Simulation summary

crystal	symmetry	system	functional	remark	result	expt.
Na2Bi2S3Se	Imm2, orthorhombic	-3.6% uniaxial strain along [010]	HSE06@PBE	-	calculated smallest direct gap 0.967 eV	-
HfZr2N3	Cmcm, orthorhombic	-1% biaxial strain in the (001) plane	DFT (PBEsol)	-	atomic volume 11.5 Å³ per atom	-
BaSrHfTiO6	Cm, monoclinic	+1% uniaxial strain along [001]	DFT (r2SCAN)	-	distance from barium to the furthest atom in its first coordination sphere 2.949 Å; strain averaged over the two transverse directions -0.263 %	-
zincite (ZnO)	-	-	MACE-MPA-0 (machine-learned potential)	-	Hill shear modulus 40.12 GPa; E_VRH 109.2 GPa; C11 189.8 GPa; C12 111.6 GPa; C13 94.09 GPa; C33 202.2 GPa	shear modulus 45 GPa (hexagonal, polycrystal, 293 K), Young's modulus 116 GPa (ceramic, 298 K, 1.8% porosity), C11 209.7 GPa (single crystal), C12 117.7 GPa (300 K), C13 105 GPa (wurtzite), C33 209.5 GPa (300 K)
Hf3N2O3	Cmcm, orthorhombic	+2.25% uniaxial strain along [001]	rev-vdW-DF2	doubtful	hole eff. mass (directional harmonic avg.) 0.975 m_0	-
ZrTi3Si4	Cc, monoclinic	+1.5% biaxial strain in the (001) plane	DFT (PBE)	-	atomic volume 16.0 Å³ per atom	-
NaInO2	R-3m, rhombohedral	-	DFT (PBEsol)	-	min. optical phonon freq. at Γ (imag. as negative) -112.9 1/cm	-
Nb3Mo2CN4	Amm2, orthorhombic	-1.5% biaxial strain in the (001) plane	SevenNet-0 (machine-learned potential)	-	strain energy 9.169 meV/atom; average in-plane stress (tensile positive) -9.049 GPa	-
Rb2Ca2AsSb	P4mm, tetragonal	-	MACE-MPA-0 (machine-learned potential)	-	incompressibility 22 GPa	-
Ti2CS MAX phase	-	-	DFT (PBEsol)	-	DOS within ~0.2 eV of EF 0.247 states/eV per atom	-
Ca2PbSnO6	I4/m, tetragonal	-	DFT (PBEsol)	-	atomic volume 13.3 Å³ per atom	-
LiMnAs	P4/nmm, tetragonal	+1% biaxial strain in the (001) plane, other dimensions held	DFT-LDA	doubtful: the gap is so narrow that the bands may be crossed or inverted	calculated bandgap 0.02 eV	-
SnNiPF	P4/mmm, tetragonal	at 8 GPa	TPSS	-	total magnetic moment per atom 0.18 μ_B/atom	-
SnGe2S3	P3m1, trigonal	-	DFT (r2SCAN)	doubtful: it relaxed to a cell whose proportions differ from the given one's by over 8%	enthalpy of formation -0.24 eV atom⁻¹	-
CaBi2SnO6	R-3, rhombohedral	+1.5% biaxial strain in the (0001) plane	AM05	doubtful	electron effective mass 0.61 m_0	-
alpha-Li2O	-	at 4 GPa	WC	-	calculated smallest direct gap 5.635 eV	-
BaSrRu2O6	Imm2, orthorhombic	-	PET-OMat-S (machine-learned potential)	-	atomic volume 12.9 Å³ per atom	-
PtNiCu	P3m1	-	MACE-MPA-0 (machine-learned potential)	-	C44 59.45 GPa; Hill-averaged Poisson ratio 0.329; aggregate compressional wave velocity VP 4.601 km s⁻¹; transverse wave speed cT in a polycrystalline solid 2.325 km s⁻¹; Debye temperature derived from elastic moduli 329.1 K	-
YCuOS	P-6m2	-	DFT (PBEsol)	-	atomic volume 20.6 Å³ per atom	-
alpha-GaAsO4	-	-	SevenNet-0 (machine-learned potential)	-	atomic volume 14.6 Å³ per atom	volume 13.61 Å³/atom (173 K, diffraction)
VHfTaC3	P3m1, trigonal	+1.5% biaxial strain in the (0001) plane	DFT (PBE)	-	lattice parameter a 3.198 Å; lattice parameter c 30.19 Å; density 11.09 g/cc; mean nearest-neighbor separation 2.210 Å; shortest bond length from C to its first coordination sphere 2.167 Å; distance from carbon to the furthest atom in its first coordination sphere 2.325 Å	-
RbNbSe3	Amm2, orthorhombic	-	DFT (PBEsol)	without LO-TO splitting	highest Γ-point phonon frequency 286 1/cm	-
HfSiC2	P3m1	-1.5% biaxial strain in the (11-20) plane	DFT (PBE)	-	strain energy 6.338 meV/atom; average in-plane stress (tensile positive) -5.072 GPa	-
Nb2W2Mo	C2/m, monoclinic	-	DFT-LDA	-	shortest bond length from Mo to its first coordination sphere 2.718 Å; distance from molybdenum to the furthest atom in its first coordination sphere 2.753 Å	-